At the r2SCAN+rVV10 level, Mg4ZnS5 (R3m) shows a volume of 21.9 Å³/atom. At the r2SCAN+rVV10 level, ScNbTc (P4/nmm) shows a net moment of 0.00 μB/atom. At the DFT (r2SCAN) level, TiAlGe (Cmcm) shows a density of 5.20 g/cm³, an energy above competing phases of 46 meV/atom, a cohesive energy of 4.50 eV/atom and a states at Fermi level of 0.39 per eV per atom. According to strained cells' stresses (r2SCAN), stannite-type CuZn2GaSe4 has a longitudinal modulus, as AMSET was given it of 110 GPa. According to r2SCAN+rVV10, K3Ag2 (C2/c) has a shear modulus of 6 GPa and a Young's modulus of 14 GPa. According to DFT (r2SCAN), AgHg2GaS4 (I-42m) has a volume of 23.7 Å³/atom. At the DFT (r2SCAN) level, Sc2SnO5 (Cmc21) shows a volume of 13.3 Å³/atom. At the DFT (r2SCAN) level, Co2FeSe4 (C2/m) shows a volume of 17.4 Å³/atom. According to hybrid DFT (HSE06), Na5Zr2F13 (C2/m) has a calculated band gap of 8.59 eV. At the DFT (r2SCAN) level, Li3BiO4 (P2/c) shows a volume of 10.2 Å³/atom. According to DFT (r2SCAN), an ordered Rb1.5Na0.5Te(121) slab (Ibam) has a surface energy of 0.19 J/m2. According to r2SCAN+rVV10, ordered InSb0.25As0.75 (P-43m) has a density of 5.63 g/cm³, an energy above competing phases of 18 meV/atom, a cohesive energy of 3.12 eV/atom and a states at Fermi level of 0.00 per eV per atom. According to r2SCAN+rVV10, La2Sn3Bi3 (Pmmm) has a net moment of 0.00 μB/atom. At the DFT (r2SCAN) level, Fe3Pd8 (C2/m) shows a ratio of the second-greatest to the greatest of the three principal plasma energies of 0.98, a share of sunlight that a flat surface absorbs of 32 %, a transmittance of daylight through a film 10 nm thick of 15 %, a plasmonic quality −ε1/ε2 at 633 nm of 0.33, a reflectance at 633 nm of 67 % and a contrast of the reflectance between polarisations at 633 nm of 4 points. At the at 0 K, the Pockels tensor level, As4S4 (C2/c) shows a largest clamped Pockels coefficient r of 0.00 pm/V, a clamped n³r over the permittivity along the field in the best direction of 0.00 pm/V and a largest clamped n³r of 0.00 pm/V. According to r2SCAN+rVV10, ordered SnTe0.5Se0.5 (Pm) has a shear modulus of 19 GPa and a Young's modulus of 49 GPa. According to DFT (r2SCAN), a B20 PdAl(100) slab has a work function of 4.37 eV. According to r2SCANh, of the electrons alone, at long wavelengths, 2H-aluminum nitride has a birefringence of 0.044 and a refractive index of 2.023. Experiment gives AlN (P63mc) a refractive index of 2.2. According to r2SCAN+rVV10, Rb2Sn2S3 (P21/c) has a bulk modulus of 16 GPa. According to the Bethe-Salpeter equation (on r2SCAN's bands), SrSbF5 (Pbcm) has a binding energy of the lowest singlet exciton by the Bethe-Salpeter equation of 1.452 eV, a height of the lowest singlet exciton above the lowest triplet of 1464.2 meV, a best-polarised oscillator strength of the first bright exciton of 6.0 per nm³, a total oscillator strength of the first bright exciton of 1.99 per nm³, a separation of the lowest singlet from the first that isn't dark of 0.000 meV and a height of the first bright exciton above the lowest singlet of 0.000 meV. At the DFT (r2SCAN) level, the (110) surface of Ni2TiO4 (Fd-3m) shows a surface energy of 1.53 J/m2. At the r2SCAN+rVV10 level, Mg2Cd2TeSe3 (C2) shows a shear modulus of 15 GPa and a Young's modulus of 41 GPa. According to DFT (r2SCAN), the (010) facet of K2Dy(CO3)(PO4) (P21/m) (remark: perhaps lowered by a distortion) has a surface energy of 0.42 J/m2. According to DFT (r2SCAN), Sc8C3N (R-3m) has an energy of formation of -0.80 eV/atom. According to optB86b-vdW, BeGeP2 (I-42d) has a net moment of 0.00 μB/atom. According to DFT (r2SCAN), BaAg(SO4)2 (C2/m) has a density of 4.01 g/cm³, an energy above competing phases of 41 meV/atom and a cohesive energy of 4.46 eV/atom. According to DFT (PBEsol), Sc2Ti2N3 (C2/m) has a logarithmic mean energy of the phonons that couple of 41.6 meV and a product of λ and the phonons' mean square energy of 693 meV². At the DFT (r2SCAN) level, GaAsO4 (P2/c) shows a volume of 9.3 Å³/atom. In the lab, GaAsO4 (P3121) shows a volume of 13.61 Å³/atom (173 K, diffraction). According to hybrid DFT (HSE06), Bi2Ge3O9 (P63/m) has a calculated least direct gap of 4.68 eV, a calculated band gap with spin-orbit coupling of 4.53 eV, a density of 6.00 g/cm³ and an energy above competing phases of 5 meV/atom. At the DFT (r2SCAN) level, TiNbAl2Ge2 (Amm2) (spin-orbit: if heavy) shows a phonon-limited resistivity at 300 K along the best direction of 19.29 μΩ cm, a ratio of the highest to the lowest resistivity by direction of 2.77, a phonon-limited resistivity at 77 K by Ziman's formula in r2SCAN, with any correction for spin-orbit coupling of 3.71 μΩ cm, a rise of the phonon-limited resistivity with temperature at 300 K in r2SCAN, with any correction for spin-orbit coupling of 0.383 % per K, a Drude lifetime of the electrons at 300 K in r2SCAN, with any correction for spin-orbit coupling of 14.6 fs and a plasma energy in r2SCAN, with any correction for spin-orbit coupling of 3.34 eV. According to Boltzmann equation in r2SCAN, Gd3AlO6 (Cmc21) (remark: without scattering by spins) has a ratio of the best direction's lattice thermal conductivity to the worst's at 300 K by the Boltzmann equation in r2SCAN of 1.64, a lattice thermal conductivity in its worst direction at 300 K by the Boltzmann equation in r2SCAN of 3.63 W/(m K) and a mean lattice thermal conductivity in r2SCAN at 300 K of 4.74 W/(m K). At the Boltzmann equation in r2SCAN level, Cu2BeGeS4 (I-42m) shows a share of the lattice thermal conductivity that is tunnelling between modes at 300 K by the Boltzmann equation in r2SCAN of 1.60 %, a ratio of the best direction's lattice thermal conductivity to the worst's at 300 K by the Boltzmann equation in r2SCAN of 1.09, a lattice thermal conductivity in its worst direction at 300 K by the Boltzmann equation in r2SCAN of 8.74 W/(m K), a mean width of the phonons, as a share of their frequency, at 300 K by the Boltzmann equation in r2SCAN of 2.06 % and a mean lattice thermal conductivity at 300 K by the Boltzmann equation in r2SCAN of 9.28 W/(m K).